First-principles data

Within r2SCAN+rVV10, Ni3AgAl4 (space group Im-3m) is found to have a cell volume per atom of 12.7 Å^3/atom. Within PBEsol, Ni4Ag5 (space group No. 139) is found to have a cell volume per atom of 13.9 Å^3/atom. ZrTi3Pd12 (space group No. 164) was studied in HSE06, where its cell volume per atom equals 15.0 Å^3/atom. Within PBEsol, LaRhNiP2 (space group No. 129) is found to have a cell volume per atom of 15.6 Å^3/atom. Ca2Pd6Sn (space group No. 164) was studied in r2SCAN, where its cell volume per atom equals 18.9 Å^3/atom. Cs2RbCr3Se6 (space group Cm) was studied in r2SCAN, where its cell volume per atom equals 26.0 Å^3/atom. Sc2IrPt (space group No. 123) was studied in MACE-MPA-0 (machine-learned potential), where its cell volume per atom equals 17.3 Å^3/atom. Sn4PtS8Se2 (space group No. 8) was studied in r2SCAN+D3(BJ), where its cell volume per atom equals 23.1 Å^3/atom. AuAg4Al (space group Cmmm) was studied in WC, where its cell volume per atom equals 16.7 Å^3/atom. Nb2Mn2Ru2AlGa (space group P-4m2) was studied in PBEsol, where its cell volume per atom equals 13.7 Å^3/atom. Within r2SCAN, Nb3WCN3 (space group No. 156) is found to have a cell volume per atom of 10.8 Å^3/atom. Within r2SCAN, Te2SeSO8 (space group No. 8) is found to have a cell volume per atom of 15.2 Å^3/atom. CuGeO3 (space group C2/m) was studied in r2SCAN+D3(BJ) (remark: not the ground state), where its cell volume per atom equals 11.3 Å^3/atom. Measurements on CuGeO3 (Pmma) find a volume of 11.98 Å³/atom (diffraction). Within PBEsol, Zr2TiN2 (space group No. 12) is found to have a cell volume per atom of 13.2 Å^3/atom. Rb2KTa3O9 (space group No. 156) was studied in HSE06, where its cell volume per atom equals 13.0 Å^3/atom. PtNiO2 (space group No. 166) was studied in PBEsol (remark: not the ground state), where its cell volume per atom equals 10.4 Å^3/atom. Y3LuSc4In2N10 (space group C2) was studied in r2SCAN, where its cell volume per atom equals 12.9 Å^3/atom. Within MS-PBEl, cadmium metatantalate (CdTa2O6) (space group No. 12) is found to have a cell volume per atom of 13.8 Å^3/atom. distrontium diphosphate (Sr2P2O7) (space group No. 12) was studied in PBEsol, where its cell volume per atom equals 14.6 Å^3/atom. Experiment gives Sr2P2O7 (Pna21) a volume of 14.42 Å³/atom (diffraction). Within PBEsol, WP (space group P-6m2) is found to have a cell volume per atom of 14.3 Å^3/atom. Experiment gives WP (Pnma) a volume of 14.39 Å³/atom (diffraction). Within SevenNet-l3i5 (machine-learned potential), brookite TiO2 (space group Pbca) is found to have a cell volume per atom of 11.0 Å^3/atom. As measured, it has a volume of 10.72 Å³/atom (diffraction). Within r2SCAN, V2MoO6 (space group No. 136) is found to have a cell volume per atom of 10.0 Å^3/atom. Ba2Sc2Au2TeSe5 (space group No. 6) was studied in PBEsol, where its cell volume per atom equals 25.9 Å^3/atom. Within HSE06, InAlAsSb (space group P3m1) is found to have a cell volume per atom of 28.8 Å^3/atom.